First-principles data

| Crystal | Symmetry | Case | Theory | Remark | Result | measured |
|---|---|---|---|---|---|---|
| Hg2OI | C2/c | -0.8% uniaxial strain along [100] | PBE+D3(BJ) | - | strain energy per atom 0.327 meV atom⁻¹; uniaxial stress (+ tensile, − compressive) -0.497 GPa | - |
| MnFePd₃Ni₃ intermetallic | Amm2, No. 38 | - | optB88-vdW | - | magnetic moment per atom 1.2 μB/atom | - |
| Si2SeCTe5 | P3m1 | - | rev-vdW-DF2 | doubtful | N(E) within ~0.2 eV of EF 0.156 states/eV per atom | - |
| TiSiO₄ | Cmmm, No. 65 | - | rigid-ion Morse (force field) | - | B0 268 GPa | - |
| calcium zinc oxide CaZnO₂ | P4̄m2, No. 115 | - | SevenNet-l3i5 (machine-learned potential) | - | second-order elastic constant C44 28.73 GPa; Poisson's ratio (Hill) 0.394; longitudinal sound velocity vl (polycrystalline) 5.551 km/s; transverse sound velocity vt of the polycrystalline aggregate 2.324 km/s; Debye temperature from elastic constants 317.9 K | - |
| SnPBr | P3m1 | at 1 GPa | r2SCAN+rVV10 | without LO-TO splitting | highest-frequency Γ mode without LO–TO splitting 321 cm⁻¹ | - |
| lithium strontium phosphide LiSrP | P6̄2m, No. 189 | - | DFT (LDA) | - | V/N 21 Å³/atom | - |
| molybdenum oxide Mo₆O | P3̄1m, No. 162 | - | DFT-PBEsol | - | volumetric mass density 9.927 g/cm³; average distance from each atom to its closest neighbor 2.115 Å; unit-cell parameter a 4.970 Å; lattice parameter c 4.627 Å; mean first-shell distance at the Mo site 2.115 Å | - |
| RuO2 | P42/mnm | - | DFT-PBEsol | - | N(E) within ~0.2 eV of EF 0.561 states/eV per atom | - |
| scandium gallium nitride Sc₄Ga₃N₇ | Cm, No. 8 | at the lattice parameters of Sc₄In₃N₇ | DFT-PBEsol | - | average distance from each atom to its closest neighbor 2.127 Å; average distance from the Ga site to its 6 nearest neighbors 2.272 Å | - |
| rubidium nickel telluride Rb₂NiTe₂ | Immm, No. 71 | uniaxial strain ∥ [010]: -2% | AM05 | - | strain energy per atom 1.103 meV atom⁻¹; uniaxial stress (+ tensile, − compressive) -0.545 GPa | - |
| GaAlNP | P3m1, No. 156 | +0.8% (0001) biaxial strain | DFT-PBE | - | lattice strain perpendicular to the (0001) planes -0.353 % | - |
| ZrNBr | - | isolated sheet, strained +2% along both in-plane axes | TPSS | - | ionization potential (IP) 6.4 eV | - |
| ordered Ga₀.₅Al₀.₅BN₂ | Pmm2, No. 25 | - | rVV10 | without LO-TO splitting | highest-frequency Γ mode without LO–TO splitting 1290 cm⁻¹ | - |
| Ga2AlPAs2 | I-4m2 | - | DFT-PBE | - | second-order elastic constant C13 47.32 GPa; second-order elastic constant C33 109.3 GPa; second-order elastic constant C44 54.47 GPa; Poisson's ratio (Hill) 0.236; Vickers hardness (empirical model) 6.550 GPa; longitudinal sound velocity vl (polycrystalline) 5.446 km/s | - |
| MgGeO2 | Cmc21 | - | vdW-DF-cx | - | V/N 12 Å³/atom | - |
| ordered ZrSSe₀.₅Te₀.₅ | - | isolated sheet | DFT-HSE06 | - | calculated direct gap Eg,dir 0.747 eV | - |
| Fe3Pt2Pd3 | P-4m2 | - | EAM (force field) | - | V/N 13 Å³/atom | - |
| IrAl intermetallic | Pnma, No. 62 | - | DFT-r2SCAN | - | heat of formation -0.7 eV/atom | IrAl (Pm-3m): formation enthalpy = -185.5 kJ/mol (powder, direct synthesis calorimetry) |
| ordered Sn₁.₅Ge₀.₅SiN₄ | Pm, No. 6 | -2% (001) biaxial strain | DFT-PBE | - | strain energy per atom 8.495 meV atom⁻¹; average in-plane stress (tensile positive) -4.834 GPa | - |
| TaSbCl | P3m1, No. 156 | - | DFT (LDA) | - | N(E) within ~0.2 eV of EF 0.436 states/eV per atom; average Fermi velocity 5.210 10⁵ m/s | - |
| Mo4Se3Te5 | Pm | -1% biaxial strain in the (001) plane | HSE06@PBE | - | calculated direct gap Eg,dir 1.343 eV | - |
| sodium tin antimonide NaSnSb | P6₃mc, No. 186 | - | RPBE | - | calculated direct gap Eg,dir 0.443 eV | - |
| HfMnCo intermetallic | Imma, No. 74 | - | DFT-r2SCAN | not the ground state; doubtful: it includes the strain energy of another functional's geometry | heat of formation -0.2 eV/atom | - |